Calculated properties

| Formula | Space group | System | Method | Remark | Result | observed |
|---|---|---|---|---|---|---|
| ordered Hg$_{0.25}$Zn$_{0.75}$S | No. 156 | strained +1.12% in shear between [1-100] and [11-20] | HSE06@PBE | - | calculated band gap 1.71 eV | - |
| zincblende CdS | No. 216 | - | TPSS | - | calculated smallest direct gap 1.347 eV | band gap = 2.4 eV (sphalerite) |
| Ag-Bi compound Ag$_{4}$Bi | No. 68 | at 0.5 GPa | GGA-PBE | - | density of states within about 0.2 eV of the Fermi level 0.323 states/eV per atom | - |
| KTeSeO6 | Imma | - | rev-vdW-DF2 | doubtful: it includes the strain energy of another functional's geometry | formation energy -1.08 eV per atom | - |
| Ga$_{3}$In$_{2}$PSb$_{4}$ | No. 160 | - | PET-MAD-S 1.6 (machine-learned potential) | - | volume 29.6 Å³ per atom | - |
| TiSi | Cmmm | - | GGA-PBEsol | without LO-TO splitting | highest zone-center phonon frequency 365 cm⁻¹ | - |
| AgAu$_{2}$CuNa$_{12}$O$_{8}$ | No. 38 | (001) biaxial strain, ε = -2% | GGA-PBE | - | mean electron effective mass 1.07 electron masses | - |
| Fe$_{6}$ZnGe (iron zinc germanide) | No. 10 | - | MACE-MPA-0 (machine-learned potential) | - | shear modulus (Hill average) 46.44 GPa; Young's modulus (Hill average) 126.1 GPa; Poisson's ratio (Hill average) 0.358; longitudinal speed of sound in a polycrystal 5.163 km/s; transverse speed of sound in a polycrystal 2.429 km/s; elastic Debye temperature 350.9 K | - |
| SrVSb$_{2}$ (strontium vanadium antimonide) | No. 139 | (110) biaxial strain, ε = +0.5% | GGA-PBEsol | - | strain normal to the (110) plane -0.433 % | - |
| ZrHfMo$_{2}$Si$_{4}$ (zirconium hafnium molybdenum silicide) | No. 25 | - | GGA-PBE | - | formation energy -0.32 eV per atom | - |
| Ge$_{4}$Si$_{4}$Ti$_{3}$Zr | No. 5 | uniaxial strain ε = +1% along [001] | GGA-PBEsol | - | density of states within about 0.4 eV of the Fermi level 0.368 states/eV per atom; energy relative to the unstrained cell 1.565 meV/atom; uniaxial stress, positive in tension 3.263 GPa | - |
| NbMoSe3Te | P3m1 | -1% biaxial strain in the (0001) plane | rev-vdW-DF2 | - | volume 22.1 Å³ per atom | - |
| Cs$_{2}$CuF$_{6}$ (cesium copper fluoride) | No. 225 | (001) biaxial strain, ε = -1.5% | GGA-PBEsol | - | density of states within about 0.2 eV of the Fermi level 0.562 states/eV per atom; spin polarisation near the Fermi level 99.71 %; largest spin moment on one atom 0.456 μB; mean in-plane stress, positive in tension -0.244 GPa | - |
| Ga2AlP2As | P3m1 | -3.6% biaxial strain in the (0001) plane | GGA-PBEsol | - | mean electron effective mass 0.33 electron masses | - |
| HfWO4 | P4/mmm | - | GGA-PBEsol | - | lattice constant a 3.540 Å; lattice constant c 4.867 Å; density 11.61 g/cm³; mean distance to the nearest neighbour 2.131 Å; shortest distance from Hf to its first shell of neighbours 2.175 Å; longest distance from Hf to its first shell of neighbours 2.175 Å | - |
| 1T-Se$_{2}$Sn | - | (0001) biaxial strain, ε = -1% | PBEsol+D3(BJ) | - | volume 23.7 Å³ per atom | unstrained Se2Sn (P-3m1): volume = 25.64 Å³/atom (diffraction) |
| ScGe (scandium germanide) | No. 63 | (100) biaxial strain, ε = -1% | GGA-PBE | - | density of states within about 0.2 eV of the Fermi level 0.493 states/eV per atom; mean Fermi velocity 4.459 10⁵ m/s | - |
| Hg3SSeTe | P3m1 | - | DFT-LDA | - | volume 28.8 Å³ per atom | - |
| monoclinic O$_{3}$W | No. 14 | - | GGA-PBE | - | formation energy -2.25 eV per atom | formation enthalpy = -842.7 kJ/mol (monoclinic, 298 K) |
| Mg$_{2}$CdZnO$_{4}$ (magnesium cadmium zinc oxide) | No. 156 | - | GGA-PBE | doubtful | mean electronic relative permittivity 4.358; long-wavelength refractive index (mean over directions) 2.088 | - |
| KNbS$_{2}$ (potassium niobium sulfide) | No. 194 | - | GW (G₀W₀@PBEsol) | - | calculated band gap 1.24 eV | - |
| MgZnO2 | P3m1 | - | DFT-LDA | doubtful: it includes the strain energy of another functional's geometry | energy relative to the C2/m structure 13.31 meV/atom | - |
| Fe-Al compound FeAl | No. 221 | - | DFT-LDA | - | net magnetic moment 0.35 μB per atom | - |
| Mg$_{4}$ZrSnO$_{8}$ (magnesium zirconium tin oxide) | No. 216 | - | GGA-PBEsol | - | formation energy -2.71 eV per atom | - |
| Pd-Cu-Sn compound PdCu$_{5}$Sn$_{2}$ | No. 6 | uniaxial strain ε = +0.5% along [100] | r²SCAN | - | lattice constant a 4.797 Å; lattice constant b 4.380 Å; lattice constant c 5.495 Å; density 9.514 g/cm³; mean distance to the nearest neighbour 2.631 Å; shortest distance from Cu to its first shell of neighbours 2.575 Å | - |
| Se$_{2}$Te$_{2}$TiZr | - | sheet, in-plane ε$_{xx}$ = ε$_{yy}$ = +1.5% | r²SCAN | - | lowest optical phonon at the zone centre (negative if imaginary) -67.22 cm⁻¹ | - |
| TiNbGe$_{2}$ (titanium niobium germanide) | No. 65 | (001) biaxial strain, ε = -0.5% | GGA-PBE | - | volume 16.6 Å³ per atom | - |
| ordered GaP$_{0.4}$As$_{0.6}$ | No. 8 | - | r²SCAN+D3(BJ) | - | calculated smallest direct gap 1.485 eV | GaP0.4As0.6 (alloy, F-43m): band gap = 1.91 eV (300 K) |
| GaSc$_{3}$AlN$_{5}$ (gallium scandium aluminum nitride) | No. 160 | - | GGA-PBE | - | hole mass (harmonic mean over directions) 0.642 m_e | - |
| AlBSb$_{2}$ | No. 160 | (0001) biaxial strain, ε = -0.5% | GGA-PBE | - | lattice constant a 4.028 Å; lattice constant c 20.45 Å; density 4.877 g/cm³; mean distance to the nearest neighbour 2.401 Å; shortest distance from Al to its first shell of neighbours 2.580 Å; longest distance from Al to its first shell of neighbours 2.695 Å | - |
| alpha-quartz SiO2 | P3221 | -0.75% biaxial strain in the (11-20) plane | PBE+D3(BJ) | - | mean electron effective mass 0.49 electron masses | SiO2 (amorphous): electron mass = 0.5 m_e (film, tunnelling effective mass, thermally grown thin oxide, Fowler-Nordheim tunnelling) |
| WSSe | P-6m2 | - | SevenNet-l3i5+D3(BJ) (machine-learned potential) | - | volume 18.5 Å³ per atom | - |